Calculated properties

formula & space group & system & functional & volume [Å3/atom] & measured \\
\hline
CdZn4SSe4 & R3m & - & HSE12s & 23.6 & - \\
orthorhombic ordered RbAuSe0.5Te0.5 & Amm2, no. 38 & - & DFT (LDA) & 32.1 & - \\
Ag2SiS3 & Cc & - & DFT-HSE06 & 21.5 & - \\
rhombohedral Sr2BiSbO6 & R-3, no. 148 & at 2 GPa & CHGNet 0.3.0 (machine-learned potential) & 15.0 & - \\
rhombohedral Y2S3 & R-3c, no. 167 & - & GAM & 25.7 & Y2S3 (P21/m): volume 23.57 Å³/atom (293 K, diffraction) \\
cubic CsLiSO4 & F-43m, no. 216 & - & AM05 & 17.3 & CsLiSO4 (Pnma): volume 16.19 Å³/atom (diffraction) \\
Sn3GeO8 & P-4m2 & - & PET-OMAD-S (machine-learned potential) & 12.9 & - \\
orthorhombic LaZnAl2Ge & Fmm2, no. 42 & - & optB88-vdW & 20.6 & - \\